Simulation summary

monoclinic YInSc2Al2N6 (C2) by rev-vdW-DF2 (remark: doubtful: it includes the strain energy of another functional's geometry) => enthalpy of formation -1.32 eV/atom
tetragonal CdS (I-4m2), Cl_{S} center, under -0.5% of biaxial strain in the (001) plane, 1 in 16 by PBE+D3 (remark: doubtful: it includes the strain energy of another functional's geometry) => energy of substitution 0.52 eV
TiW2NiGe8 (Pm) by PET-OMat-S (machine-learned potential) => Debye temperature from elastic wave velocities 357.1 K
alpha-PbO2-type SnO2 (100) surface (Pbcn), 7.1 Å film by rigid-ion Morse (force field) => E_surf 2.63 J m-2
rhombohedral Sn3Se5S (R3), atomically thin sheet, 1 layer by PET-OMAD-S+D3(BJ) (machine-learned potential) => energy of cleavage 0.57 J m-2
monoclinic ZnSnO3 (C2/m) by rigid-ion Morse (force field) => modulus of rigidity (Hill average) 76.44 GPa, aggregate Young's modulus Y (VRH) 194.7 GPa, Poisson's ratio from the Hill-averaged bulk and shear moduli 0.273, longitudinal sound speed in the polycrystalline material 6.346 km s⁻¹, transverse elastic wave velocity in the polycrystal 3.545 km s⁻¹, Debye temperature from elastic wave velocities 504.0 K
Sc3CoC4 (Immm), (100) surface, 8.5 Å film by PBEsol => E_vac − E_F 3.94 eV
tetragonal ordered Sn0.5Si0.5O2 (100) surface (I-4), 7.9 Å film by HSEsol => ionization potential 9.74 eV
rhombohedral Ti2CO (11-20) surface (R-3m), 6.0 Å film by PBEsol => E_vac − E_F 3.49 eV
gamma''-Ni3Nb (100) surface, 3.6 Å film by PBE => E_surf 2.52 J m-2
rhombohedral InGaSSe (R3m) by WC => electron band mass 0.12 m0
Cu3VSeS3 (R3m) by PET-OMat-S (machine-learned potential) => transverse elastic wave velocity in the polycrystal 2.420 km s⁻¹, Debye temperature from elastic wave velocities 293.0 K
orthorhombic ZrGe2 (Cmcm) by PET-OMat-S (machine-learned potential) => V/N 18.5 Å³ per atom; vs experiment: volume 17.78 Å³/atom (diffraction)
monoclinic PtCu2Al2 (C2/m) by r2SCAN => V/N 13.3 Å³ per atom
trigonal CaCd2As2 (11-20) surface (P-3m1), 4.5 Å film by HSE06@PBE => EA 3.48 eV
orthorhombic YCoC2 (010) surface (Amm2), 4.5 Å film by revPBE => E_vac − E_F 3.82 eV